DFT results

r²SCAN gives rhombohedral Ru₄Si₃Ge [R3, #146] a mean atomic volume of 13.3 Å^3/atom.
PET-OMat-S+D3(BJ) (machine-learned potential) predicts that monoclinic InAlScYN₄ [P2/m, #10] has a mean atomic volume of 11.6 Å^3/atom.
r²SCAN predicts that W2PtAl3 [R-3m] has a mean atomic volume of 14.6 Å^3/atom.
HSE06 gives hexagonal KF [P6₃/mmc, #194] a mean atomic volume of 19.3 Å^3/atom. As measured, KF (Fm-3m) has a volume of 19.11 Å³/atom (diffraction).